DFT results

## Sc6In2CN (Fm-3m), Ga substituting for In, 1 in 8
GGA-PBE results
lattice constant a: 9.001 Å
mean distance from the doped site to its 12 nearest neighbours: 3.152 Å
change in volume per atom: -0.663 %

## monoclinic Cu4BiAs3S4 (Pm, #6)
GGA-PBEsol results
lattice constant a: 5.413 Å
lattice constant b: 3.860 Å
lattice constant c: 11.49 Å
density: 5.646 g/cm³
mean distance to the nearest neighbour: 2.290 Å
β of the conventional cell: 90.01 °

## monoclinic In4GaSb5 (Cm, #8), Cd-on-In substitution (site 3 of 4), 1-in-12 replacement
GGA-PBEsol results
lattice constant a: 7.863 Å
lattice constant b: 4.542 Å
lattice constant c: 18.82 Å
mean distance from the doped site to its 4 nearest neighbours: 2.771 Å
change in volume per atom: -0.445 %

## tetragonal Fe3CoPtNi (P4mm, #99)
GGA-PBEsol results
lattice constant a: 2.642 Å
lattice constant c: 10.12 Å

## tetragonal InAl2P3 (I-4m2, #119)
GGA-PBEsol results
lattice constant a: 3.961 Å
lattice constant c: 16.81 Å
density: 3.296 g/cm³
mean distance to the nearest neighbour: 2.401 Å
mean distance from In to its 4 nearest neighbours: 2.519 Å

## orthorhombic RuTe2
GGA-PBE results
lattice constant a: 5.346 Å
lattice constant b: 6.463 Å
lattice constant c: 4.064 Å
experiment: a = 5.292, b = 6.404, c = 4.012 Å (diffraction, on the paper's own axes)

## trigonal CoNiAl (P3m1, #156)
GGA-PBEsol results
lattice constant a: 2.600 Å
lattice constant c: 5.845 Å

## TaW2MoS8 (P-6m2), Te substituting for S (site 4 of 4), 1 in 24
PBE+D3(BJ) results
lattice constant a: 3.197 Å
lattice constant c: 24.50 Å
mean distance from the doped site to its 3 nearest neighbours: 2.780 Å
change in volume per atom: 2.110 %

## rhombohedral Al2PAs (R3m, #160)
GGA-PBEsol results
lattice constant a: 3.941 Å
lattice constant c: 19.32 Å

## Ca2InN (Cmcm)
GGA-PBE results
lattice constant a: 3.514 Å
lattice constant b: 20.36 Å
lattice constant c: 5.006 Å
density: 3.876 g/cm³
mean distance to the nearest neighbour: 2.529 Å
shortest distance between two atoms: 2.364 Å
experiment: a = 3.532, b = 20.204, c = 4.969 Å (X-ray diffraction, on the paper's own axes); Ca2InN (orthorhombic): density 3.915 g/cm³ (single crystal, 160 K, X-ray density from lattice parameters)

## SiGe (Iba2)
r²SCAN results
lattice constant a: 6.787 Å
lattice constant b: 6.795 Å
lattice constant c: 6.791 Å
density: 4.272 g/cm³
mean distance to the nearest neighbour: 2.368 Å
shortest distance between two atoms other than H: 2.368 Å

## L10 NiFe (P4/mmm, #123), biaxially strained by +0.75% in the (001) plane
GGA-PBEsol results
lattice constant a: 2.502 Å
lattice constant c: 3.484 Å
experiment: unstrained NiFe (tetrataenite, tetraauricupride type, P4/mmm): a = 2.533, c = 3.582 Å (primitive tetragonal cell, Z=1)

## orthorhombic InAl2As2Sb (Imm2, #44)
GGA-PBEsol results
lattice constant a: 4.201 Å
lattice constant b: 12.68 Å
lattice constant c: 5.943 Å
density: 4.622 g/cm³
mean distance to the nearest neighbour: 2.522 Å
shortest distance between two atoms: 2.461 Å

## L12 Pd3Fe
GGA-PBEsol results
lattice constant a: 3.832 Å
density: 11.07 g/cm³
mean distance to the nearest neighbour: 2.710 Å
shortest distance between two atoms: 2.710 Å
experiment: a = 3.855 Å (Cu3Au type, X-ray diffraction)

## Na2BrCl (P4/mmm)
GGA-PBEsol results
lattice constant a: 4.091 Å
lattice constant c: 5.781 Å

## zinc-blende InSb (F-43m), Hf substituting for In, 1 in 16
r²SCAN results
lattice constant a: 6.563 Å
mean distance from the doped site to its 4 nearest neighbours: 2.807 Å
change in volume per atom: 0.205 %

## orthorhombic MgHf2O5 (Cmcm, #63)
GGA-PBE results
lattice constant a: 3.970 Å
lattice constant b: 10.35 Å
lattice constant c: 10.47 Å
density: 7.126 g/cm³
mean distance to the nearest neighbour: 2.023 Å
shortest distance between two atoms: 1.979 Å

## monoclinic HfTiO4 (P2_1, #4)
GGA-PBEsol results
lattice constant a: 4.950 Å
lattice constant b: 5.045 Å
lattice constant c: 5.114 Å
density: 7.656 g/cm³
mean distance to the nearest neighbour: 1.990 Å
β of the conventional cell: 99.54 °
experiment: HfTiO4 (Pbcn): density 7.21 g/cm³

## rhombohedral SnSiGe2 (R3m, #160), Bi-on-Sn substitution, +3% biaxial strain in the (0001) plane (cubic {111}), 1 in 7 substituted
GGA-PBE results
lattice constant a: 4.298 Å
lattice constant c: 20.36 Å
mean distance from the doped site to its 4 nearest neighbours: 2.780 Å
change in volume per atom: 0.217 %

## tetragonal Sr2TiMnO6 (P4/mmm, #123)
DFT-LDA results
remark: not the ground state
lattice constant a: 3.815 Å
lattice constant c: 7.568 Å
density: 5.640 g/cm³
mean distance to the nearest neighbour: 2.038 Å
mean distance from Ti to its 6 nearest neighbours: 1.918 Å

## monoclinic Sc2AlN3 (C2/m, #12)
GGA-PBEsol results
lattice constant a: 10.15 Å
lattice constant b: 3.076 Å
lattice constant c: 8.733 Å
density: 4.278 g/cm³
mean distance to the nearest neighbour: 2.133 Å
β of the conventional cell: 115.2 °

## tetragonal K2PdBr4 (P4/mmm, #123)
GGA-PBEsol results
lattice constant a: 7.328 Å
lattice constant c: 4.271 Å
experiment: a = 7.403, c = 4.293 Å

## Heusler-type Mn3Si
GGA-PBEsol results
remark: doubtful
lattice constant a: 5.566 Å
experiment: a = 5.722 Å (cubic DO3 (ordered Fe3Al type), powder X-ray diffraction)

## LiInS2, thin film exposing the (11-20) face, with a thickness of about 8 Å, orientation given in the ordered crystal's own axes
GGA-PBEsol results
lattice constant a: 6.508 Å
lattice constant b: 7.006 Å
mean distance to the nearest neighbour: 2.447 Å
height between the outermost atoms: 6.420 Å